First-principles data

trigonal CsSrGaCl₆ (space group P312) by DFT-r2SCAN => density 2.625 g/cm³, mean distance to the nearest neighbour 2.567 Å, lattice constant a 7.004 Å, lattice constant c 7.488 Å, mean distance from the Sr site to its 6 nearest neighbours 2.887 Å
trigonal Ga₃P₂Bi (space group P3m1) by DFT-r2SCAN => density 5.582 g/cm³, mean distance to the nearest neighbour 2.417 Å, lattice constant a 4.052 Å, lattice constant c 10.04 Å, mean distance from the Bi site to its 4 nearest neighbours 2.644 Å
InGaPSb (space group Pmm2) by DFT-r2SCAN => density 5.165 g/cm³, mean distance to the nearest neighbour 2.568 Å, lattice constant a 4.226 Å, lattice constant b 4.251 Å, lattice constant c 12.07 Å, mean distance from the P site to its 4 nearest neighbours 2.487 Å
CrCo2 (space group Fmmm) by DFT-r2SCAN => density 9.073 g/cm³, mean distance to the nearest neighbour 2.437 Å, lattice constant a 3.473 Å, lattice constant b 3.478 Å, lattice constant c 10.30 Å, mean distance from the Co site to its 12 nearest neighbours 2.449 Å
Y2ZrScP2 (space group Immm) by DFT-r2SCAN => density 4.987 g/cm³, mean distance to the nearest neighbour 2.870 Å, mean distance from Sc to its 8 nearest neighbours 2.844 Å, mean distance from Zr to its 8 nearest neighbours 2.840 Å
W2IrRu (space group I4/mmm) by DFT-r2SCAN => density 18.54 g/cm³, mean distance to the nearest neighbour 2.749 Å, lattice constant a 3.919 Å, lattice constant c 7.712 Å, mean distance from the Ru site to its 12 nearest neighbours 2.756 Å
rhombohedral SrPdCl₆ (space group R3̄m) by DFT-r2SCAN => density 3.068 g/cm³, mean distance to the nearest neighbour 2.413 Å, lattice constant a 10.17 Å, lattice constant c 7.369 Å, mean distance from the Cl site to its first shell of neighbours 2.331 Å
monoclinic BaSrH₃Cl (space group C2/m) by DFT-r2SCAN => density 3.888 g/cm³, mean distance to the nearest neighbour 2.616 Å, lattice constant a 15.99 Å, lattice constant b 4.263 Å, lattice constant c 7.426 Å, β of the conventional cell 117.2 °
tetragonal NaAgPo (space group P4/nmm) by DFT-r2SCAN => density 6.856 g/cm³, mean distance to the nearest neighbour 3.103 Å, lattice constant a 4.649 Å, lattice constant c 7.618 Å, mean distance from the Na site to its 9 nearest neighbours 3.334 Å
tetragonal Pb₂GaNbO₆ (space group P4/mmm) by DFT-r2SCAN => density 8.854 g/cm³, mean distance to the nearest neighbour 2.115 Å, lattice constant a 3.982 Å, lattice constant c 7.962 Å, mean distance from the Ga site to its 6 nearest neighbours 1.996 Å
trigonal MgSc₂C₂ (space group P3̄m1) by DFT-r2SCAN => density 3.419 g/cm³, mean distance to the nearest neighbour 2.351 Å, lattice constant a 3.951 Å, lattice constant c 4.966 Å, mean distance from the Sc site to its 4 nearest neighbours 2.318 Å
Cu2InBTe2Se2 (space group P1) by DFT-HSE06 => density 5.927 g/cm³, mean distance to the nearest neighbour 2.299 Å, lattice constant a 5.751 Å, lattice constant b 5.763 Å, lattice constant c 6.887 Å, mean distance from Se to its nearest neighbour 2.083 Å
cubic Ni₄In₅Sn₃ (space group P4̄3m) by DFT-r2SCAN => density 8.248 g/cm³, mean distance to the nearest neighbour 2.658 Å, lattice constant a 6.167 Å, mean distance from Sn to its 4 nearest neighbours 2.658 Å, mean distance from In to its 4 nearest neighbours 2.678 Å
cubic Pd₇Cu (space group Fm3̄m) by DFT-r2SCAN => density 11.54 g/cm³, mean distance to the nearest neighbour 2.740 Å, lattice constant a 7.749 Å, mean distance from the Pd site to its 12 nearest neighbours 2.740 Å
tetragonal CaSrZnN₂ (space group I4mm) by DFT-r2SCAN => density 4.151 g/cm³, mean distance to the nearest neighbour 2.082 Å, lattice constant a 3.738 Å, lattice constant c 12.66 Å, mean distance from the Ca site to its 5 nearest neighbours 2.609 Å
CsZnSb (space group P63/mmc) by DFT-r2SCAN => density 4.847 g/cm³, mean distance to the nearest neighbour 3.098 Å, lattice constant a 4.565 Å, lattice constant c 12.15 Å, mean distance from the Cs site to its 12 nearest neighbours 4.022 Å; vs observed: a = 4.559 Å (single crystal, 100 K, single-crystal X-ray diffraction)